We ran LDA on CrWN2 (space group Cm) (-2.25% biaxial strain in the (001) plane, other dimensions held) and found that its magnetic moment per atom is 0.00 μB per atom.
When Co2NiCu2 (space group C2/m, monoclinic) (under uniaxial strain of +1% in the [010] direction) is calculated with PBEsol, the atomic volume is 10.8 A^3/atom.
In experiments on MgCu2O3 (Pmmn), the volume is 9.94 Å³/atom (diffraction). When MgCu2O3 (space group Pmmn, orthorhombic) is calculated with LDA, the atomic volume is 9.3 A^3/atom.
We ran SevenNet-0 (machine-learned potential) on Ti3Ru3GeSi2 (space group P-62m, hexagonal) and found that its formation energy per atom is -0.81 eV per atom.
When C10H10Br4N2Pt (space group C2/m, monoclinic) is calculated with r2SCAN+D3(BJ) (remark: doubtful), the directionally averaged hole effective mass (harmonic mean) is 3.146 m0.
When CoNiInSb (space group Pmma, orthorhombic) (biaxially strained by +1.5% in the (100) plane) is calculated with PBEsol, the maximum first-shell Ni–neighbour separation r_max is 2.633 Å and the lattice strain perpendicular to the (100) planes is -1.433 %.
We ran r2SCAN on SrCoCuZn (space group R3m) and found that its atomic volume is 20.8 A^3/atom.
When TiRu4Al3 (space group Cmmm, orthorhombic) is calculated with BEEF-vdW (remark: doubtful: it includes the strain energy of another functional's geometry), the formation energy per atom is -0.73 eV per atom.
When Ag5Zn3 (space group Amm2, orthorhombic) is calculated with PET-OMat-S (machine-learned potential) (remark: without LO-TO splitting), the ω_max(Γ) is 173 cm-1.
We ran PBEsol on Cr5Ir (space group P4/mmm, tetragonal) (biaxially strained by +1.5% in the (001) plane) and found that its magnetic moment per atom is 0.18 μB per atom.
We ran r2SCAN on SrAg2C2O6 (space group P-3) (remark: doubtful) and found that its directionally averaged hole effective mass (harmonic mean) is 2.565 m0.
We ran PET-MAD-S 1.6 (machine-learned potential) on CuPbSeF (space group P4/nmm, tetragonal) (remark: without LO-TO splitting) and found that its ω_max(Γ) is 246 cm-1.